tetragonal HfZrO4 (HZO) (space group I41/a), ε_[001] = +1.5%, uniaxial by DFT (PBE) → theoretical band-gap energy 4.39 eV
orthorhombic hafnium tungsten oxide HfWO5 (space group Pmn21), P = 2.5 GPa by RPBE → theoretical band-gap energy 0.87 eV
SnS2, sheet by HSE06@PBE → theoretical band-gap energy 2.35 eV
trigonal cadmium zinc telluride CdZnTe2 (space group P3m1) by HSE06@PBE → theoretical band-gap energy 1.35 eV
tetragonal sodium lanthanum tin oxide NaLaSn2O6 (space group I-42m) by hybrid DFT (HSE06) → theoretical band-gap energy 3.63 eV
FeAs2 (space group Pnnm) by B3LYP → theoretical band-gap energy 1.70 eV; vs observed: band gap 0.2 eV (marcasite, single crystal, electrical resistivity)
orthorhombic hafnium titanium oxide HfTi3O8 (space group C222), ε_[100] = +0.75%, uniaxial by DFT (PBEsol) → theoretical band-gap energy 2.24 eV
monoclinic tantalum niobium oxide TaNbO5 (space group Pm), ε_biax = -1.2% in the (001) plane by DFT (PBEsol) → theoretical band-gap energy 2.10 eV